Simulation summary

Cs2PuI4Cl2 (C2/m) was studied in r2SCAN+U, where its volume per atom equals 43.2 Å^3/atom.
full-Heusler Rh2MnGe was studied in r2SCAN, where its volume per atom equals 13.8 Å^3/atom.
Cs3RbF4 (I4/mmm) was studied in r2SCAN, where its volume per atom equals 26.1 Å^3/atom.
Ca2Y (P-3m1) was studied in r2SCAN, where its volume per atom equals 39.3 Å^3/atom.
BiCuZrS4 (Imma) was studied in r2SCAN, where its volume per atom equals 22.3 Å^3/atom.
Sc3PdS (Cmcm) was studied in r2SCAN, where its volume per atom equals 19.9 Å^3/atom.
Within r2SCAN, La6Sn2CO (Fm-3m) is found to have a volume per atom of 27.1 Å^3/atom.
Within r2SCAN, Nb3W4Mo (P4/mmm) is found to have a volume per atom of 16.5 Å^3/atom.
LiBa2EuCu4O8 (Amm2) was studied in r2SCAN, where its volume per atom equals 13.4 Å^3/atom.
Within r2SCAN, Ag2Hg2Te3O12 (P2_1/c) is found to have a volume per atom of 13.9 Å^3/atom. In the lab, it shows a volume of 13.68 Å³/atom (295 K, diffraction).
Within r2SCAN+U, Na2NiO2 (Cmc21) is found to have a volume per atom of 11.6 Å^3/atom. In the lab, Na2NiO2 (Cmc21) shows a volume of 11.84 Å³/atom (diffraction).
Sc2Pt2Au (P4/mbm) was studied in r2SCAN, where its volume per atom equals 18.3 Å^3/atom.
Within r2SCAN+rVV10, Rh2VTe6 (C2/m) is found to have a volume per atom of 25.7 Å^3/atom.
HfPdGa (P6_3/mmc) was studied in r2SCAN, where its volume per atom equals 16.8 Å^3/atom. As measured, HfPdGa (P-62c) has a volume of 16.99 Å³/atom (293 K, diffraction).
Within r2SCAN+rVV10, C2H3ON5 (P2_1/m) is found to have a volume per atom of 9.3 Å^3/atom.
Within r2SCAN, Cs3ScF6 (P4/mnc) is found to have a volume per atom of 21.9 Å^3/atom.
BiCdO2At (P21/m) was studied in r2SCAN+rVV10, where its volume per atom equals 22.6 Å^3/atom.
Sc5NbC4 (C2/m) was studied in r2SCAN, where its volume per atom equals 14.9 Å^3/atom.
Ac3Mn2PuN6 (C2/m) was studied in r2SCAN, where its volume per atom equals 17.7 Å^3/atom.
YIn2PuSe4 (P2/m) was studied in r2SCAN+rVV10, where its volume per atom equals 28.7 Å^3/atom.
Within r2SCAN, SrScAg2 (P4/mmm) is found to have a volume per atom of 24.2 Å^3/atom.
barium fluorapatite (Ba5(PO4)3F) was studied in r2SCAN, where its volume per atom equals 16.6 Å^3/atom.
Rb2Li3F5 (Ibam) was studied in r2SCAN, where its volume per atom equals 16.6 Å^3/atom.
Within r2SCAN+rVV10, HgFe2S2 (I4/mmm) is found to have a volume per atom of 21.5 Å^3/atom.